Simulation summary

At the r²SCAN level, Ti7Nb8C16Sb (P-1) (treated as non-magnetic) shows a calculated bandgap of 0.00 eV.
At the r²SCAN level, IrZn4 (I4/m) shows an atomic volume of 13.8 Å^3/atom.
At the r²SCAN level, the (001) face of Ca16CoSi7O32 (P1) shows a surface energy γ of 1.01 J/m2.
At the r²SCAN level, Pb2HfTiO6 (I4mm) shows an atomic volume of 13.4 Å^3/atom.
At the r2SCAN+rVV10 level, ZnGa2O4 spinel shows a net spin moment of 0.00 μB/atom.
At the r²SCAN level, CrTi7(CO3)16 (P-1) shows a K_0 of 39 GPa.
According to r²SCAN, Ti4MoCo (P3m1) has a calculated bandgap of 0.00 eV.
According to r²SCAN, RbCuF5 (P4/mmm) has a K_0 of 33 GPa.
At the r²SCAN level, Sr2AgGe2 (C2/m) shows a shear modulus of 28 GPa and an E of 69 GPa.
At the r2SCAN+rVV10 level, AuI (P42/ncm) shows a K_0 of 18 GPa. As measured, it has a bulk modulus of 18.1 GPa (295 K, synchrotron powder XRD in a diamond-anvil cell to 3.3 GPa).
According to PBEsol, fluorite-type CoSi2 (Fm-3m) has a net spin moment of 0.00 μB/atom.
According to HSE06, CdAl4O7 (C2/c) has an atomic volume of 12.2 Å^3/atom.
At the HSE06 level, Ca7SnGe16O40 (C2) shows a net spin moment of 0.00 μB/atom.
According to r²SCAN, shortite Na2Ca2(CO3)3 has a mass density of 2.64 g/cm³, an energy above the convex hull of competing phases of -12 meV atom⁻¹ and a crystal binding energy relative to isolated atoms of 5.66 eV per atom. When Na2Ca2(CO3)3 (Amm2) is measured, the density is 2.6 g/cm³ (shortite, microbalance).
According to r2SCAN+rVV10, Pr4HgSe3 (I4/mmm) (remark: 4f levels left out) has a calculated bandgap of 0.00 eV.
At the r²SCAN level, La3Sn (Pm-3m) shows an atomic volume of 32.1 Å^3/atom. Experiment gives it a volume of 33.65 Å³/atom (diffraction).